{"formula": "Ba3Gd2P4S16", "sg": "Pbcn", "xc": "rev-vdW-DF2", "lattice parameter a [Å]": 19.087, "unit-cell parameter b [Å]": 10.264, "c-axis lattice parameter [Å]": 12.650, "measured": "a = 19.127, b = 10.28, c = 12.648 Å (293 K, diffraction, on the paper's own axes)"}
{"formula": "HoRh", "sg": "#221", "xc": "rVV10", "remark": "4f moments left out", "site-resolved spin magnetic moment of Rh [μB]": 0.00}
{"formula": "Ba₃GeS₅", "sg": "#62", "xc": "HSEsol", "calculated Eg^dir [eV]": 3.27, "measured": "band gap 3.0 eV (orthorhombic, single crystal)"}
{"formula": "marcasite-type RuAs₂", "sg": "#58", "xc": "r2SCAN+D4", "lattice parameter a [Å]": 5.422, "unit-cell parameter b [Å]": 6.185, "c-axis lattice parameter [Å]": 2.988, "measured": "a = 5.41, b = 6.17 Å (on the paper's own axes)"}